As measured, LiZnAs (F-43m) has a = 5.92 Å (antifluorite type) and a density of 4.58 g/cm³ (zincblende).
Task: estimate the PBEsol result for half-Heusler LiZnAs (F-43m).
Answer: lattice parameter a 5.888 Å, volumetric mass density 4.792 g/cm³, mean NN distance 2.549 Å, minimum first-shell distance around Zn 2.549 Å and maximum distance from Zn to its first-shell neighbors 2.549 Å

As measured, FeSi (B20, P213) at ambient pressure has a = 4.489 Å (298 K). As measured, FeSi (P213) at ambient pressure has a density of 6.1 g/cm³ (300 K).
Q: What does PBEsol give for ε-FeSi (at 3 GPa)?
A: The lattice parameter a is 4.388 Å, the volumetric mass density is 6.597 g/cm³, the mean NN distance is 2.253 Å, the minimum first-shell distance around Fe is 2.253 Å, the maximum distance from Fe to its first-shell neighbors is 2.692 Å and the volumetric change is -1.202 %.

As measured, SrS (Fm-3m) at ambient pressure has a = 6.02 Å (298 K). As measured, SrS (cubic, Fm-3m) at ambient pressure has a density of 3.7 g/cm³ (288 K).
Task: estimate the PBEsol result for rock-salt SrS (Fm-3m) (at 2 GPa).
Answer: lattice parameter a 5.908 Å, volumetric mass density 3.856 g/cm³, mean NN distance 2.954 Å, minimum first-shell distance around Sr 2.954 Å, maximum distance from Sr to its first-shell neighbors 2.954 Å and volumetric change -3.419 %

Experimentally, BaFCl (tetragonal, P4/nmm) at ambient pressure has a density of 4.51 g/cm³ (291 K). Experimentally, BaFCl (E01 type, P4/nmm) at ambient pressure has a = 4.38, c = 7.23 Å (X-ray diffraction).
Task: estimate the PBEsol result for PbFCl-type BaFCl (at 3 GPa).
Answer: lattice parameter a 4.277 Å, c lattice constant 7.065 Å, volumetric mass density 4.927 g/cm³, mean NN distance 2.765 Å, minimum first-shell distance around Cl 3.096 Å and maximum distance from Cl to its first-shell neighbors 3.284 Å

In experiments on KCl (cubic, Fm-3m) at ambient pressure, the density is 1.984 g/cm³ (specific gravity). In experiments on KCl (fcc, Fm-3m) at ambient pressure, a = 6.293 Å (298 K).
Task: estimate the PBEsol result for KCl (at 2 GPa).
Answer: lattice parameter a 6.069 Å, volumetric mass density 2.215 g/cm³, mean NN distance 3.035 Å, minimum first-shell distance around K 3.035 Å, maximum distance from K to its first-shell neighbors 3.035 Å and volumetric change -8.305 %

Measurements on TiCu (amorphous) at ambient pressure find a density of 6.25 g/cm³. Measurements on TiCu (γ, B11, P4/nmm) at ambient pressure find a = 3.107, c = 5.919 Å.
Task: estimate the PBEsol result for B11 TiCu (at 6 GPa).
Answer: lattice parameter a 3.038 Å, c lattice constant 5.768 Å, volumetric mass density 6.950 g/cm³, mean NN distance 2.533 Å, minimum first-shell distance around Ti 2.572 Å and maximum distance from Ti to its first-shell neighbors 3.087 Å

When Bi (R-3m) is measured, a = 4.56, c = 11.87 Å (single crystal) and the density is 9.8 g/cm³ (rhombohedral, 298 K).
Q: What does PBEsol give for rhombohedral Bi (R-3m)?
A: The lattice parameter a is 4.528 Å, the c lattice constant is 11.63 Å, the volumetric mass density is 10.09 g/cm³ and the mean NN distance is 3.080 Å.

Task: estimate the PBEsol result for GeSi3 (P3m1) (+1.6% biaxial strain in the (0001) plane).
Answer: lattice parameter a 3.933 Å, c lattice constant 6.360 Å, volumetric mass density 3.057 g/cm³, mean NN distance 2.386 Å, minimum first-shell distance around Si 2.371 Å and maximum distance from Si to its first-shell neighbors 2.424 Å

Task: estimate the PBEsol result for ordered Hf0.25Zr0.5Ti0.25N (P4/mmm).
Answer: lattice parameter a 4.471 Å, c lattice constant 4.471 Å, volumetric mass density 8.636 g/cm³ and mean NN distance 2.236 Å

Task: estimate the PBEsol result for In2AlSb3 (P3m1).
Answer: lattice parameter a 4.527 Å, c lattice constant 11.08 Å, volumetric mass density 5.251 g/cm³ and mean NN distance 2.742 Å

When Ni3CdN (Pm-3m) is measured, a = 3.848 Å (powder XRD).
Q: What does PBEsol give for Ni3CdN (Pm-3m)?
A: The lattice parameter a is 3.797 Å, the volumetric mass density is 9.176 g/cm³ and the mean NN distance is 2.056 Å.

In the lab, Rb2S (CaF2 type, Fm-3m) at ambient pressure shows a = 7.66 Å. In the lab, Rb2S (Fm-3m) at ambient pressure shows a density of 2.91 g/cm³ (293 K).
Q: What does PBEsol give for antifluorite Rb2S (Fm-3m) (at 2 GPa)?
A: The lattice parameter a is 7.439 Å, the volumetric mass density is 3.275 g/cm³, the mean NN distance is 3.221 Å, the minimum first-shell distance around S is 3.221 Å, the maximum distance from S to its first-shell neighbors is 3.221 Å and the volumetric change is -8.808 %.